First-principles data

## Na2Cu7S6 (P3m1)
r²SCAN results
volume: 17 Å³/atom

## UFeNi (Imma, No. 74)
r²SCAN results
volume: 15 Å³/atom

## NaTl2GaF6 (Fm-3m, No. 225)
r²SCAN results
volume: 15 Å³/atom

## C14 Nb2Ni3Si
r²SCAN results
volume: 13 Å³/atom

## CsCdAs (P4/nmm, No. 129)
GGA-PBE results
volume: 33 Å³/atom

## CsCuHg2S3 (P4_2/mmc, No. 131)
r²SCAN results
volume: 26 Å³/atom

## Ca2MnSbO6 (P-1)
r2SCAN+U results
volume: 12 Å³/atom

## K2MgCr2O8·2H2O (P-1, No. 2)
r2SCAN+rVV10 results
volume: 12 Å³/atom
lab value: volume 12.42 Å³/atom (diffraction)

## YNi2Tl (Pmma, No. 51)
r²SCAN results
volume: 18 Å³/atom

## RbRu3O6 (Cmcm, No. 63)
r2SCAN+rVV10 results
volume: 15 Å³/atom

## CsLiMoO4 (F-43m)
r2SCAN0 results
volume: 22 Å³/atom

## Mg4Ni3O5(OH)2F2 (P3m1)
r2SCAN+U results
volume: 10 Å³/atom

## NaY2FeO6 (P2_1/c, No. 14)
GGA-PBE results
volume: 12 Å³/atom

## KBS2O8 (P1, No. 1)
r²SCAN results
volume: 13 Å³/atom

## CoNi5Ir (Cm)
r²SCAN results
volume: 11 Å³/atom

## Fe3Co4S (Im-3m, No. 229)
GGA-PBE results
volume: 12 Å³/atom